{"formula": "rhombohedral K2TaSbO6", "sg": "R-3m", "xc": "r2SCAN, of the electrons alone, at long wavelengths", "refractive index n": 2.086, "n_max − n_min": 0.014}
{"formula": "orthorhombic BaBi2S4", "sg": "Pnma", "case": "temperature: 300", "xc": "Boltzmann equation in PET-OMAD, on a structure that the potential relaxed and DFT didn't", "relative weight of the Wigner coherence term in κ_lat at 300 K (BTE with an ML interatomic potential) [%]": 23, "τ_4ph⁻¹/τ_tot⁻¹ for heat-carrying phonons at T = 300 K (machine-learned potential, Boltzmann equation) [%]": 10, "Λ at κ_cum/κ_L = 0.5 (MLP-based phonon BTE, 300 K) [nm]": 26.8}
{"formula": "LiNbO3-type ZnSnO3", "xc": "HSE06", "calculated lowest direct bandgap [eV]": 3.20, "calculated band gap in the presence of spin-orbit coupling [eV]": 3.19, "density ρ [g/cm3]": 6.87, "energy relative to competing phases [meV per atom]": 42, "expt.": "band gap = 3.4 eV"}
{"formula": "hexagonal KZnBi", "sg": "P63/mmc", "xc": "r2SCAN+rVV10", "formation energy per atom [eV per atom]": -0.36}
{"formula": "rhombohedral Nb2B2C", "sg": "R-3m", "xc": "PBEsol with the coupling to phonons", "electronic specific heat coefficient γ [mJ/(mol K²)]": 7.64}
{"formula": "trigonal AlGe2HTe", "sg": "P3m1", "xc": "r2SCAN+rVV10", "formation energy per atom [eV per atom]": -0.15}
{"formula": "orthorhombic MgSiN2", "sg": "Pna21", "xc": "G0W0 with the Bethe-Salpeter equation (from r2SCAN)", "lowest direct excitonic transition energy from G₀W₀ and the Bethe–Salpeter equation [eV]": 6.43, "calculated excitonic binding energy entering the optical bandgap [eV]": 0.35}
{"formula": "tetragonal LaCuP2", "sg": "I4/mmm", "xc": "r2SCAN+rVV10, from the Fermi surface", "mean plasma frequency [eV]": 4.70}
{"formula": "HfNbH3", "sg": "R3m", "xc": "r2SCAN with spin-orbit coupling", "r2SCAN mean spin splitting at E_F [meV]": 7}
{"formula": "tetragonal ScBeSi", "sg": "P4/nmm", "xc": "linear response in PBEsol", "λ_e-ph": 0.41}
{"formula": "cubic NbRe", "sg": "Pm-3m", "xc": "phonons alone in PBEsol, at 300 K", "electron mean free path λ (300 K) [nm]": 41.8}
{"formula": "orthorhombic InO(OH)", "sg": "Pmn21", "xc": "DD-r2SCANH with spin-orbit coupling", "calculated bandgap energy [eV]": 4.80, "expt.": "optical gap = 3.7 eV (at an unstated temperature, by diffuse reflectance, on a powder)"}
{"formula": "hexagonal Rh6PbSbAs3", "sg": "P-6m2", "xc": "r2SCAN", "density ρ [g/cm3]": 10.81, "energy relative to competing phases [meV per atom]": 54, "cohesive energy per atom [eV per atom]": 4.67, "density of states at the Fermi level [per eV per atom]": 0.46}
{"formula": "YPdGa2", "sg": "Cmcm", "xc": "PBEsol", "ρ_ph(300 K) along the most conductive axis [μΩ-cm]": 22.93, "resistivity anisotropy ρ_max/ρ_min": 1.10, "electron-phonon resistivity at 77 K in the Ziman approximation [μΩ-cm]": 4.31, "temperature coefficient of the phonon-limited resistivity at 300 K [% per K]": 0.35, "τ_Drude(300 K) [fs]": 11.1, "PBEsol plasma energy [eV]": 4.26}
{"formula": "cubic Cs2RhTlH6", "sg": "Fm-3m", "xc": "a calculation of effective masses (r2SCAN on HSE06's structure, without spin-orbit coupling)", "abs(E_v↑ − E_v↓) [eV]": 0.00, "average effective mass of the heavier carrier (r2SCAN) [m₀]": 6.33}
{"formula": "tetragonal Na2MgP", "sg": "P4/nmm", "xc": "PBEsol", "ρ_ph(300 K) along the most conductive axis [μΩ-cm]": 10.60, "resistivity anisotropy ρ_max/ρ_min": 20.27, "electron-phonon resistivity at 77 K in the Ziman approximation [μΩ-cm]": 2.82, "temperature coefficient of the phonon-limited resistivity at 300 K [% per K]": 0.353, "τ_Drude(300 K) [fs]": 43.9, "PBEsol plasma energy [eV]": 2.68}
{"formula": "tetragonal KSr2Cl5", "sg": "I4/mcm", "xc": "r2SCAN+rVV10", "ω_max(Γ) without LO-TO splitting [cm⁻¹]": 235, "wavenumber of the most intense Raman band [cm⁻¹]": 186, "Raman efficiency of the most intense line above 50 cm⁻¹ [10⁻⁹ per cm and steradian]": 24.0, "combined scattering efficiency of all Raman peaks above 50 cm⁻¹ (longitudinal optical phonons omitted) [10⁻⁹ per cm and steradian]": 49.4, "Raman peak area ratio A_strongest/A_total for non-LO modes above 50 cm⁻¹ [%]": 49}
{"formula": "monoclinic CdSbS2Br", "sg": "C2/m", "xc": "a calculation of effective masses (r2SCAN on HSE06+D3's structure, without spin-orbit coupling)", "average effective mass of holes [m₀]": 1.27, "DOS effective mass of electrons m_de [m₀]": 1.11, "smallest principal value of the conduction-band effective mass tensor [m₀]": 0.18, "effective electron mass m_n* in the direction of largest mass [m₀]": 3.80, "splitting between the lowest and next conduction bands at the conduction band minimum [eV]": 0.67, "hole density-of-states effective mass [m₀]": 2.58}
{"formula": "tetragonal Th2As3S", "sg": "P4mm", "xc": "PBEsol", "ρ_ph(300 K) along the most conductive axis [μΩ-cm]": 25.97, "resistivity anisotropy ρ_max/ρ_min": 17.25, "electron-phonon resistivity at 77 K in the Ziman approximation [μΩ-cm]": 8.00, "temperature coefficient of the phonon-limited resistivity at 300 K [% per K]": 0.34, "τ_Drude(300 K) [fs]": 4.8, "PBEsol plasma energy [eV]": 5.21}
{"formula": "cubic Rh2P", "sg": "Fm-3m", "xc": "PBEsol, Reuss's bound at 300 K", "PBEsol Reuss bulk modulus K_R at 300 K [GPa]": 245.5}
{"formula": "tetragonal Hg3(SCN)Cl2", "sg": "I4/mmm", "xc": "r2SCAN", "high-frequency dielectric constant": 4.62, "frequency of the softest optical mode at the Brillouin-zone center [cm⁻¹]": 17, "ω_max(Γ) with LO–TO splitting [cm⁻¹]": 2225}
{"formula": "monoclinic PtHf2N2I4", "sg": "C2/m", "xc": "HSE06", "calculated lowest direct bandgap [eV]": 1.74}
{"formula": "rhombohedral Lu3SbO6", "sg": "R3", "xc": "r2SCAN+rVV10", "magnetic moment per atom [μ_B/atom]": 0.00}
{"formula": "cubic LiLaPd2", "sg": "Fm-3m", "xc": "r2SCAN", "calculated bandgap energy [eV]": 0.00}